thallium tetrafluoroaluminate (TlAlF₄) (space group I4/mcm) by HSE06@PBE → theoretical smallest direct gap 5.329 eV
GeBi2Te4 (space group R-3m), +1% biaxial strain in the (0001) plane by LDA → theoretical smallest direct gap 0.369 eV [experiment: unstrained GeBi2Te4 (R-3m): band gap = 0.2 eV]
monoclinic AlGaO₃ by PBEsol → theoretical smallest direct gap 3.515 eV [experiment: AlGaO3 (alloy, R-3c): band gap = 6.45 eV (film, XPS energy-loss onset)]
MgO₂Sn (space group P4mm), at 2 GPa by PBEsol+D3 (remark: doubtful: it relaxed to a cell whose proportions differ from the given one's by over 8%) → theoretical smallest direct gap 1.489 eV
AuO₂Sb (space group R3̄m) by HSE06 → theoretical smallest direct gap 2.508 eV
niningerite (magnesium sulphide), at 5 GPa by r2SCAN0 → theoretical smallest direct gap 6.535 eV
Heusler Fe₂SnTi by r²SCAN → theoretical smallest direct gap 0.399 eV
O₄SnTi (space group Cmmm) by GW (G₀W₀@LDA) → theoretical smallest direct gap 3.401 eV
InAlSb2 (space group P3m1), +3.6% shear strain between [11-20] and [0001] by PBEsol → theoretical smallest direct gap 0.377 eV
M'-yttrium tantalate by optB88-vdW → theoretical smallest direct gap 4.426 eV [experiment: YTaO4 (C2/c): band gap = 5.0 eV (transmittance)]
Ge₃N₈Si₃ (space group P6̄), +1.2% biaxial strain in the (0001) plane by PBE → theoretical smallest direct gap 2.723 eV
AlGa₄InP₆ (space group P3m1) by PBE0@PBE → theoretical smallest direct gap 2.392 eV
Ca₃Cl₃P perovskite, +1.2% shear strain between [110] and [001] by GW (G₀W₀@PBE) → theoretical smallest direct gap 3.407 eV
N₈Si₅Ti (space group R3̄m) by LDA → theoretical smallest direct gap 0.748 eV
HfO₆SiSn (space group P2), at 3 GPa by GLLB-SC → theoretical smallest direct gap 6.950 eV
AuRbSe (space group Cmcm) by HSE06@PBE → theoretical smallest direct gap 2.848 eV
GeO₆PbSi (space group P2), on the lattice of SnGeSiO6 by PBE → theoretical smallest direct gap 1.663 eV
CrMoO₆, atomically thin sheet, -0.5% biaxial strain in its plane by r²SCAN → theoretical smallest direct gap 1.553 eV
In2GaAlAs4 (space group R3m) by rSCAN → theoretical smallest direct gap 0.192 eV
I₂LuNbP₂ (space group Pm), +1.5% biaxial strain in the (100) plane by PBE+D3(BJ) → theoretical smallest direct gap 1.189 eV
LiYPCl (space group R3m), +2.25% biaxial strain in the (0001) plane, other dimensions held by HSE06@PBE → theoretical smallest direct gap 3.316 eV
GaIn₃Se₃Te (space group P3m1), at 1 GPa by HSE06@PBE → theoretical smallest direct gap 0.727 eV
BaCaGa₄O₈ (space group Imm2), +2% biaxial strain in the (001) plane by HSE06@PBE → theoretical smallest direct gap 4.822 eV
O₈Si₃Sn (space group C2), +2% biaxial strain in the (001) plane by PBE+D3 → theoretical smallest direct gap 3.533 eV
cubic perovskite potassium magnesium trifluoride by HSE06@PBE → theoretical smallest direct gap 9.761 eV
Se₃Sn₄Te (space group Pm) by r2SCAN+rVV10 → theoretical smallest direct gap 0.986 eV
LiNRu (space group P6₃mc), +0.8% biaxial strain in the (0001) plane by PBE0 → theoretical smallest direct gap 2.061 eV
CsF₆HfRb (space group P3m1) by HSE06@PBE → theoretical smallest direct gap 9.215 eV
Br₄HgZn, atomically thin sheet by HSEsol → theoretical smallest direct gap 3.173 eV
hafnium orthosilicate (HfSiO₄) (space group Fmmm), -2.4% uniaxial strain along [010], other dimensions held by PBEsol → theoretical smallest direct gap 4.449 eV
19H-silicon carbide, +2.4% biaxial strain in the (0001) plane by RPBE+D3 → theoretical smallest direct gap 3.057 eV [experiment: unstrained SiC (3C, F-43m): smallest direct gap = 6.0 eV (298 K)]
AlIn₃N₄ (space group C2/m), +2% uniaxial strain along [001], other dimensions held by rev-vdW-DF2 → theoretical smallest direct gap 1.192 eV